With HSE, we obtain for AgCu₂PSe₃S (Pmn2₁, orthorhombic) a calculated bandgap of 1.65 eV.

Calculations on NaInSnTe₄ (I4̄, tetragonal) with HSE yield a calculated bandgap of 1.97 eV.

With an optimally tuned hybrid with spin-orbit coupling, we obtain for Ba₆CdSn₃Nb₂O₁₈ (I4/m, tetragonal) a calculated bandgap of 3.76 eV.

Calculations on perovskite barium metastannate with evGW0 yield a calculated bandgap of 3.18 eV. Measurements on it find a band gap of 2.99 eV (cubic perovskite, single crystal, 300 K, optical absorption).

Calculations on dipotassium hexafluoronickelate (Fm3̄m, cubic) with HSE yield a calculated bandgap of 4.57 eV.

Calculations on Y2Cl3 (C2/m) with HSE yield a calculated bandgap of 1.22 eV. When it is measured, the optical gap is 1.14 eV (at room temperature, from optical reflectance, on a pressed powder).

With GW (G0W0@r²SCAN), we obtain for chalcopyrite MgSiAs2 (I-42d) a calculated bandgap of 2.17 eV. As measured, MgSiAs2 (I-42d) has an optical gap of 1.83 eV (at an unstated temperature).

With HSE, we obtain for CaGe2P2 (R-3m) a calculated bandgap of 0.00 eV.

With r²SCAN, we obtain for PaNi₅ (F4̄3m, cubic) a calculated bandgap of 0.00 eV.

With GGA-PBEsol, we obtain for Pd4AgInSi (P4/mmm) a calculated bandgap of 0.00 eV.

With r²SCAN+rVV10, we obtain for SrSn₂Cl₆ (P2₁2₁2₁, orthorhombic) a calculated bandgap of 3.58 eV.

Calculations on Al3AsSe2S (Amm2) with HSE yield a calculated bandgap of 2.85 eV.

Calculations on Mg₂PdZn (Fm3̄m, cubic) with r²SCAN yield a calculated bandgap of 0.00 eV.

With DD-r²SCANH with spin-orbit coupling, we obtain for NaIrPbH₆ (P4/nmm, tetragonal) a calculated bandgap of 2.76 eV.

Calculations on TlLaTeO₆ (P312, trigonal) with HSE yield a calculated bandgap of 3.72 eV.

Calculations on NbOsSi (Pnma, orthorhombic) with r²SCAN yield a calculated bandgap of 0.00 eV.